KMgAsO₄(1 0 0) [P2₁] by r²SCAN -> ionization potential (IP) 6.32 eV
NaHo₉Si₆O₂₆ [P3] by r²SCAN -> V/N 12.0 Å³ per atom
CsPrS2 [R-3m] by HSE06 (remark: 4f levels left out) -> calculated minimum direct band gap 3.42 eV
Th₄Ge₃Se [I4/mmm] by r2SCAN+rVV10 -> elastic shear modulus 53 GPa, tensile modulus 134 GPa
MgPtBi [F-43m] by r²SCAN -> V/N 22.5 Å³ per atom
MgP₂ [Pna2₁], P-site Sc (Sc_P) by the study of a defect (r2SCAN, along one configuration coordinate) -> defect emission linewidth (FWHM) at T = 300 K 0.41 eV, Huang-Rhys factor of the defect 43.4
V₂Mn₃Ga [P-3m1] by r²SCAN -> density ρ 6.82 g/cm³, formation energy ΔEcp relative to the most competing phases -12 meV/atom, cohesive energy per atom 3.93 eV/atom, DOS at EF 0.52 per eV per atom
CaZn₄Te₅(10-11) [P3m1] by r2SCAN+rVV10 (remark: perhaps lowered by a distortion) -> specific surface energy 0.37 J m-2
HfW₂O₈ (hafnium tungstate) [C2/m] by optB86b-vdW -> formation energy -2.61 eV/atom
Bi₂SbS₄Br [C2/m] by r2SCAN+rVV10 -> net magnetic moment μ 0.00 μB/atom
LiScSeS [P3m1], (10-12) surface by r2SCAN+rVV10 -> specific surface energy 0.60 J m-2
Ag₄ZnGe₂S₇ [Cc] by HSE06 -> calculated minimum direct band gap 1.99 eV, calculated band gap including spin-orbit coupling 1.90 eV, density ρ 4.63 g/cm³, formation energy ΔEcp relative to the most competing phases 7 meV/atom
B19 Mg₀.₅Cd₀.₅ by r²SCAN -> elastic shear modulus 25 GPa, tensile modulus 65 GPa
wurtz-stannite Li₂CdSnS₄(1 1 0) by r2SCAN+rVV10 -> specific surface energy 0.44 J m-2
Ag2Ga2SeS3 [C2], Hg on Ga's site by the study of a defect (r2SCAN, along one configuration coordinate) -> defect emission linewidth (FWHM) at T = 300 K 0.18 eV
CsIrP [P4/nmm] by vdW-DF3-opt2 -> formation energy -0.55 eV/atom
Zn₂GaO₂N [Cmc2₁], neutral Zn-site vacancy (V_Zn) by r²SCAN -> M_tot(with vacancy) − M_tot(pristine) 1.31 μ_B
BaCaO2 [R-3m] by r²SCAN -> orientationally averaged coefficient of linear thermal expansion αL at 300 K from fully quasiharmonic r²SCAN calculations 16.5 ppm/K, absolute ratio of negative- to positive-Grüneisen mode contributions to thermal expansion at 300 K, calculated with r²SCAN 0.00 %
Ta₃Al₂Si₄(1 3 -1) [C2] by the study of adsorption in HSE06 (starting from r2SCAN's structures) (remark: on one of two sides that nearly tie) -> H adsorption energy (HSE06) -0.687 eV
HfV₄₇N₂₄ [Cm] by r²SCAN -> compression modulus 284 GPa
defect chalcopyrite zinc indium telluride by derived from HSE06, and from the study of doping limits (r2SCAN, against HSE06's band edges) -> separation of the n-type and p-type Fermi-level pinning energies 0.89 eV
CuAsSe [Pnma], compare: mixture by LDA -> V0 (LDA) 20.35 Å³ per atom, LDA-calculated formation enthalpy ΔHf at 0 K -0.101 eV/atom; vs observed: CuAsSe (Pbcn): volume 21.29 Å³/atom (diffraction)
Ti₆TaRe₂ [I4/mmm] by r²SCAN -> formation energy -0.16 eV/atom
chalcopyrite AIS [I-42d] by r2SCAN+rVV10 -> V/N 24.2 Å³ per atom; vs observed: volume 24.16 Å³/atom (diffraction)